Calculated properties

compound, symmetry, case, functional, remark, highest zone-center phonon [cm-1], experiment
Cu9InSbSn, "P4mm, No. 99", -, MACE-MPA-0 (machine-learned potential), without LO-TO splitting, 182, -
Sb2SeTe2, "R3m, No. 160", -, DFT-LDA, without LO-TO splitting, 180, "Sb2SeTe2 (rhombohedral tetradymite-type, R-3m): highest zone-centre phonon = 168 cm⁻¹ (300 K, polarised micro-Raman)"
As4Si3, "P31c, No. 159", -, PET-OMat-S (machine-learned potential), without LO-TO splitting, 404, -
InGaAs2, P3m1, on the lattice of InGaP2, PET-MAD-S 1.6 (machine-learned potential), without LO-TO splitting, 285, -
Ag3Al5Cu4, "Cmm2, No. 35", -, EAM (force field), without LO-TO splitting, 305, -
C3Ga4, "R-3m, No. 166", -, PET-OMAD-S (machine-learned potential), without LO-TO splitting, 663, -
O2Ti, "P3_221, No. 154", -0.8% (0001) biaxial strain, GFN1-xTB (tight binding), without LO-TO splitting, 847, "unstrained O2Ti (rutile, P42/mnm): highest zone-centre phonon = 24.78 THz (B2g mode, Raman scattering)"
N2RuSr, "P4/nmm, No. 129", -, optB88-vdW, without LO-TO splitting, 694, -
InBNP, Cm, -, PET-MAD-S 1.6 (machine-learned potential), without LO-TO splitting, 1004, -
Mg2HfTiO6, I4/m, -, DFT (PBEsol), without LO-TO splitting, 900, -
zinc blende Si0.5Ge0.5, "F-43m, No. 216", -, DFT-LDA, without LO-TO splitting, 411, "Si0.5Ge0.5 (diamond-type random alloy, Fd-3m): highest zone-centre phonon = 490 cm⁻¹ (film, 300 K, Raman scattering)"
PdS2, "Pa-3, No. 205", with the lattice vectors of PdSe2, DFT (PBEsol), without LO-TO splitting, 424, "PdS2 (Pbca): highest zone-centre phonon = 482 cm⁻¹ (film, 10 nm, polarized Raman)"